r2SCAN gives rhombohedral Na2CdSnBr6 (space group R3, #146) an effective mass of electrons of 0.67 m0.
BEEF-vdW predicts that orthorhombic NbMoN (space group Pmn2_1, #31) has an average volume per atom of 12.9 Å^3/atom.
PBEsol predicts that cubic RhNiP (space group F-43m, #216) has a N(E) within ~0.2 eV of E_F of 0.527 states/eV per atom, a mean Fermi velocity ⟨v_F⟩ of 4.478 10⁵ m/s, a Hill shear modulus of 67.80 GPa, an aggregate Young's modulus Y (VRH) of 185.2 GPa, an elastic constant C11 of 326.6 GPa and an elastic constant C12 of 182.3 GPa.
r2SCAN gives hexagonal NaLuO2 (space group P6_3/mmc, #194) (external pressure of 6 GPa) (remark: without LO-TO splitting) a highest-frequency Γ mode without LO–TO splitting of 546 cm⁻¹.
PBEsol predicts that rhombohedral Mg4HgS2Se3 (space group R3m, #160) (remark: without LO-TO splitting) has a highest-frequency Γ mode without LO–TO splitting of 376 cm⁻¹.
r2SCAN+D3(BJ) predicts that 3R-MoS2 ([1-100]–[0001] shear strain: +2.4%) has a calculated E_g (direct) of 1.798 eV.
PET-MAD-S 1.6+D3(BJ) (machine-learned potential) gives CaICl (space group C2/m) an enthalpy of formation of -2.45 eV atom⁻¹.
WC predicts that cubic ZrC ((110)-plane biaxial strain: +1.5%) has a calculated E_gap of 0.00 eV.
HISS predicts that cubic TaRuRhGa (space group F-43m, #216) (remark: without LO-TO splitting) has a highest-frequency Γ mode without LO–TO splitting of 196 cm⁻¹.
LDA predicts that cubic Nb3AlC (space group Pm-3m, #221) has an enthalpy of formation of -0.23 eV atom⁻¹.
LDA predicts that cubic LiMgPtSb (space group F-43m, #216) has an average volume per atom of 16.5 Å^3/atom.
PBEsol gives rhombohedral TaV5C3 (space group R3, #146) a lowest optical phonon frequency at Γ (imaginary shown as negative) of 176.7 cm⁻¹, a phonon-limited in-plane resistivity ρ_ab at room temperature of 32.03 μΩ cm, an e-ph resistivity at room temperature (I ∥ c) of 27.82 μΩ cm, an electron-phonon coupling constant λ of 0.153 and a mean free path l_e of conduction electrons at room temperature of 9.640 nm.
PBEsol predicts that rhombohedral LaAuO2 (space group R-3m, #166) (remark: without LO-TO splitting) has a highest-frequency Γ mode without LO–TO splitting of 639 cm⁻¹.
TASK gives tetragonal BeMg3Se4 (space group I-42m, #121) a reciprocal of the direction-averaged inverse hole effective mass of 0.624 m0.
HSEsol+SOC gives hexagonal MoPd3 (space group P6_3/mmc, #194) a calculated E_gap of 0.00 eV.
PBEsol+SOC gives tetragonal Sr2FeO2Cl2 (space group I4/mmm, #139) a calculated E_gap of 0.00 eV.
LDA gives hexagonal Au3Pd2In (space group P-6m2, #187) a N(E) within ~0.2 eV of E_F of 0.408 states/eV per atom.
r2SCAN gives ZnHf4InC2 (space group P-6m2) a N(E) within ~0.2 eV of E_F of 0.460 states/eV per atom.
LDA gives orthorhombic CuInSSe (space group I2_12_12_1, #24) (remark: without LO-TO splitting) a highest-frequency Γ mode without LO–TO splitting of 311 cm⁻¹.
optB86b-vdW+U gives monoclinic Au2CrInO4 (space group C2/m, #12) (remark: not the ground state) a magnetization M of 0.00 μB per atom.
PBEsol gives orthorhombic V2B3 (space group Cmcm, #63) (biaxially strained by +2% in the (001) plane, cell otherwise fixed) (remark: without LO-TO splitting) a highest-frequency Γ mode without LO–TO splitting of 914 cm⁻¹.
r2SCAN+D3(BJ) gives monoclinic BiRhBr6 (space group C2, #5) a reciprocal of the direction-averaged inverse hole effective mass of 2.016 m0.
r2SCAN gives hexagonal MoN (space group P6_3/mmc, #194) (biaxially strained by +2.4% in the (11-20) plane, cell otherwise fixed) a lowest optical phonon frequency at Γ (imaginary shown as negative) of 94.05 cm⁻¹.
r2SCAN predicts that tetragonal NbAsP (space group P4/nmm, #129) (using the HfAsP cell parameters) has an out-of-plane (c-axis) ρλ product of 31.16 10⁻¹⁶ Ω m².
rVV10 gives Ti6TeSe3 (space group Amm2) an enthalpy of formation of -0.77 eV atom⁻¹.
PET-OMAD-S (machine-learned potential) gives Ag2CuSbS4 (space group I-42m) an average volume per atom of 21.6 Å^3/atom.
PET-OMat-S (machine-learned potential) predicts that tetragonal Al2BP2As (space group I-4m2, #119) ((001)-plane biaxial strain: -1.6%) has an average volume per atom of 18.0 Å^3/atom.
HSE06 predicts that tetragonal CaWO4 (external pressure of 3 GPa) has a volumetric change of -3.496 %.
r2SCAN predicts that tetragonal IrPd2NiGe2 (space group P-4m2, #115) has a theoretical density of 11.60 g/cm^3, an average distance from each atom to its closest neighbor of 2.427 Å, a lattice constant a of 3.701 Å, a c lattice constant of 6.362 Å and an average Ir-site bond length (8 nearest neighbors) of 2.522 Å.
PET-OMAD-S (machine-learned potential) gives hexagonal RbAlSi (space group P6_3/mmc, #194) an enthalpy of formation of 0.02 eV atom⁻¹.
In the lab, Si3N4 (P31c) shows a refractive index of 2.1 (α, single crystal). In the lab, Si3N4 (P63/m) shows an electronic permittivity of 4. r2SCAN+D3(BJ)-ATM predicts that alpha-Si3N4 (space group P31c) has a mean high-frequency relative permittivity of 4.016, a direction-averaged n(0) of 2.004 and a birefringence (n_e − n_o) of -0.013.
PBEsol gives monoclinic SrV2O6 (space group C2/m, #12) (remark: without LO-TO splitting) a highest-frequency Γ mode without LO–TO splitting of 906 cm⁻¹.